Simulation summary

With LAK, we obtain for inverse perovskite AlCSc3 a N(E) within ~0.4 eV of EF of 0.205 states/eV per atom.
With GGA-PBEsol, we obtain for substitutional palladium on the cobalt site (Pd_Co) in CoCuGe2 (Pmn2_1) (12.5% Pd doping) a unit-cell edge length a of 3.515 angstrom, a unit-cell parameter b of 5.352 angstrom, a c-axis length of 5.828 angstrom, a mean distance between the dopant and its 10 nearest neighbours of 2.645 angstrom and a per-atom volume change ΔV/V0 of 1.755 %.
Calculations on CoHfNiSi2 (I-4m2) with DFT-LDA yield a net magnetization of 0.00 μ_B/atom.
Calculations on a (11-20) slab of ferroelectric lithium niobate (R3c) (film thickness 7.7 Å) with GGA-PBEsol yield a specific surface energy of 1.22 J/m^2.
Calculations on B2NP (P3m1) with GGA-PBEsol yield a theoretical energy of the lowest unoccupied state relative to the highest occupied state of 0.096 eV.
With RPBE, we obtain for a (110) slab of GeSiTi (F222) (film thickness 6.4 Å) a vacuum work function of 4.53 eV.
With rSCAN, we obtain for InGaSSe (R3m) a directional harmonic mean hole mass ⟨1/mh*⟩⁻¹ of 0.283 mₑ.
With GGA-PBE, we obtain for substitutional mercury on the aluminum site (Hg_Al) (site 2 of 3) in Al3InO6 (R3) (substitution level 1/12) a unit-cell edge length a of 5.062 angstrom, a c-axis length of 13.76 angstrom, a mean distance between the dopant and its 6 nearest neighbours of 2.279 angstrom and a per-atom volume change ΔV/V0 of 4.572 %.
Calculations on β-HgS (F-43m) with r2SCAN0 yield a theoretical band-gap energy of 1.22 eV. As measured, HgS (F-43m) has an optical gap of 0.54 eV (film, absorption edge from transmission and reflection).
Calculations on a (11-20) slab of AsGaIn2Sb2 (P3m1) (film thickness 9.0 Å) with GGA-PBEsol yield an electron affinity (EA) of 4.00 eV.
Calculations on a film with its surfaces parallel to the (110) planes of NiW (about 9 Å thick, with platinum in place of the outermost tungsten) with GGA-PBEsol yield a N(E) within ~0.2 eV of EF of 1.002 states/eV per atom.
With PET-MAD-S 1.6+D3(BJ) (machine-learned potential), we obtain for BiBrI2Sb2 (P2_1) (remark: doubtful: it relaxed to a cell whose proportions differ from the given one's by over 8%; without LO-TO splitting) a top zone-centre optical mode of 160 cm⁻¹.
Calculations on a neutral native arsenic interstitial (As_i) in AsFe4Sb (P4mm) (vs. pure elements, 24 atoms/cell) with GGA-PBEsol (remark: doubtful) yield a defect formation energy of 0.79 eV.
With vdW-DF-C09, we obtain for a 2D slab of litharge (lead(II) oxide) (4 layers thick) a valence band maximum below the vacuum level of 4.08 eV.
Calculations on the (100) surface of YGaAlN3 (P21) (10.2 Å film) with HSE06@PBE yield an electron affinity (EA) of 1.65 eV.
With r²SCAN, we obtain for a (11-20) slab of Al2GaSiSr (P-3m1) (film thickness 6.3 Å) a N(E) within ~0.2 eV of EF of 0.209 states/eV per atom.